Compound; Symmetry; System; Method; Result; experiment
YScAu2Cd2; P4/mmm; +3% (110) biaxial strain, out-of-plane dimension fixed; SCAN; density of states within about 0.2 eV of the Fermi level 0.464 states/eV per atom; -
CoNb6; I4/mmm; uniaxial strain ∥ [001]: +0.75%; r²SCAN; "lattice constant a 3.242 Å; lattice constant c 22.48 Å; density 8.665 g/cm³; mean distance to the nearest neighbour 2.772 Å; shortest distance from Co to its first shell of neighbours 2.715 Å; longest distance from Co to its first shell of neighbours 2.715 Å"; -
NbPt3; Pm-3m; uniaxial strain ∥ [001]: -0.75%; MACE-MPA-0 (machine-learned potential); volume 16.0 Å³/atom; unstrained NbPt3 (P21/m): volume 15.35 Å³/atom (diffraction)
ZrCrSb; Pnma; -; r²SCAN+rVV10; formation energy -0.48 eV/atom; -
nickel trichloride (NiCl3); R-3; -; r²SCAN+rVV10; "elastic constant C11 44.11 GPa; elastic constant C12 54.28 GPa; elastic constant C13 8.98 GPa; elastic constant C33 29.71 GPa; elastic constant C44 -0.34 GPa; largest spin moment on one atom 0.941 μB"; -
Ti2CrCoPt2Al2; Pmmm; +0.75% uniaxial strain along [100]; PBEsol+DMFT; "largest lasting moment of a d shell in the paramagnet 0.503 μB; largest instantaneous moment of a d shell 1.857 μB; mass enhancement of the quasiparticles 1.531"; -
Sc3Ni4Zn2; C2/m; on the lattice of Sc3Pd4Zn2; vdW-DF; density of states within about 0.2 eV of the Fermi level 0.711 states/eV per atom; -
Hf3NiRh2; P4/mmm; -; PBEsol+SOC; density of states within about 0.2 eV of the Fermi level 0.918 states/eV per atom; -